Simulation summary

CdAs2 (I4122) by GGA-PBEsol → V/N 25 Å^3/atom
VWGe<sub>2</sub>Si<sub>2</sub> (P4mm, no. 99) by revTPSS → V/N 14 Å^3/atom
ordered Al<sub>0.5</sub>In<sub>0.5</sub>P<sub>0.75</sub>As<sub>0.25</sub> (P3m1, no. 156) by BEEF-vdW → V/N 24 Å^3/atom
CoNiW2As4 (P-3m1) by r2SCAN+rVV10 → V/N 15 Å^3/atom
Ti3Pt2CoAl3 (P-62m) by r2SCAN+rVV10 → V/N 15 Å^3/atom
hafnium(IV) selenide (R-3m, no. 166), P = 1 GPa by rev-vdW-DF2 → V/N 25 Å^3/atom
ordered La<sub>5</sub>Mg<sub>0.5</sub>Cd<sub>0.5</sub> (I4/mmm, no. 139) by r²SCAN → V/N 35 Å^3/atom
Cu2GeS3 (Imm2) by PET-MAD-S 1.6 (machine-learned potential) → V/N 18 Å^3/atom
γ′-TiNi<sub>3</sub> by HSE → V/N 11 Å^3/atom [experiment: TiNi3 (P63/mmc): volume = 11.67 Å³/atom (diffraction)]
AsSe<sub>3</sub>S<sub>2</sub>F (P1, no. 1) by HSE06+D3(BJ) → V/N 24 Å^3/atom
Ba<sub>2</sub>CuO<sub>4</sub> (I4/mmm, no. 139) by vdW-DF3-opt2 → V/N 15 Å^3/atom
ZrTaSi (I4/mmm, no. 139) by HSE → V/N 18 Å^3/atom
CuNb<sub>2</sub>Sb<sub>3</sub> (P-4m2, no. 115), uniaxial [001] strain of +1.5% by HSE → V/N 20 Å^3/atom
CaAuHg3 (I4mm) by GGA-PBEsol → V/N 24 Å^3/atom
PdZn<sub>2</sub> (P-3m1, no. 164) by r²SCAN → V/N 14 Å^3/atom
rhombohedral sodium azide by LDA → V/N 13 Å^3/atom